Q: What does SCAN give for Cd3SSe2 (Cm, No. 8)?
A: The computed E_gap is 1.06 eV.

Q: What does DFT-PBE give for AuYNa2F6 (Fm-3m, No. 225)?
A: The computed E_gap is 0.81 eV.

In experiments on Mg0.5Zn0.5O (alloy), the band gap is 4.5 eV (film).
Q: What does GW (G0W0@PBE) give for MgZnO2 (P3m1) (+2.4% uniaxial strain along [0001])?
A: The computed E_gap is 3.33 eV.

Q: What does GW (G0W0@PBEsol) give for Li2SnWO6 (P4/m) (at 10 GPa)?
A: The computed E_gap is 4.13 eV.

When NdOCl (P4/nmm) is measured, the band gap is 4.57 eV (nanostructure).
Task: estimate the DFT-PBEsol result for NdOCl (Cmme) (on the lattice of NdOBr).
Answer: computed E_gap 0.27 eV

Q: What does PBE+D3(BJ) give for Zn4S3O (Cm, No. 8)?
A: The computed E_gap is 0.79 eV.

Task: estimate the DFT-r2SCAN result for InAlSe3 (Cm).
Answer: computed E_gap 1.10 eV

Task: estimate the RPBE result for TaZr2TiSi4 (Pmm2, No. 25) (+2.4% uniaxial strain along [010]).
Answer: computed E_gap 0.00 eV

In experiments on TaBiBa2O6 (R-3), the band gap is 3.2 eV (film, 40 nm, optical absorption).
Q: What does SCAN give for TaBiBa2O6 (Amm2, No. 38) (started as Amm2)?
A: The computed E_gap is 0.67 eV.

Task: estimate the DFT-r2SCAN result for Zr3Si3N8 (P31c).
Answer: computed E_gap 2.44 eV

Task: estimate the DFT-PBE result for Sb3NTe3 (P-62m, No. 189).
Answer: computed E_gap 0.00 eV

Task: estimate the DFT-PBEsol result for Ge5Si3 (Amm2) (at 5 GPa).
Answer: computed E_gap 0.25 eV

Task: estimate the TASK result for hafnium germanate (P4/nbm, No. 125).
Answer: computed E_gap 5.37 eV

As measured, AgInS2 (chalcopyrite, I-42d) has a band gap of 1.87 eV (300 K).
Task: estimate the LDA (VWN) result for AgInS2 (I4/mcm).
Answer: computed E_gap 0.00 eV

Q: What does HSE06@PBE give for W2MoO9 (Cmmm) (+2% uniaxial strain along [010])?
A: The computed E_gap is 1.83 eV.

Q: What does DFT-HSE06 give for ordered PbSe0.25S0.25Te0.5 (P4/mmm, No. 123)?
A: The computed E_gap is 0.45 eV.

Task: estimate the DFT-PBE result for TiHf2CN2 (Imm2, No. 44) (on the lattice of Hf2ZrCN2).
Answer: computed E_gap 0.00 eV

Task: estimate the DFT-PBEsol result for cubic lead zirconate (Pm-3m, No. 221).
Answer: computed E_gap 2.34 eV

Q: What does DFT-HSE06 give for YLuO3 (P3m1, No. 156)?
A: The computed E_gap is 5.96 eV.

Q: What does DFT-HSE06 give for Cr3Mn3O8 (R-3m, No. 166) (remark: not the ground state)?
A: The computed E_gap is 0.00 eV.

Q: What does WC give for Zn2CoMo (P4/mmm, No. 123) (+6.75% shear strain between [001] and [110])?
A: The computed E_gap is 0.00 eV.

Task: estimate the PW91 result for La2MgSiO6 (P4/mmm, No. 123).
Answer: computed E_gap 3.24 eV

Task: estimate the HSE06@PBE result for In2GaAlO6 (Cm).
Answer: computed E_gap 2.83 eV

Q: What does DFT-PBE give for Sn3STe2 (P-3m1, No. 164) (+2% uniaxial strain along [0001])?
A: The computed E_gap is 0.00 eV.